Calculated properties

In the lab, CB4Cl6O (R3m) at ambient pressure shows a volume of 22.69 Å³/atom (292 K, diffraction).
Task: estimate the PET-OMat-S+D3(BJ) (machine-learned potential) result for CB$_{4}$Cl$_{6}$O (space group R3m) (at 1.5 GPa).
Answer: average volume per atom 19.3 Å³/atom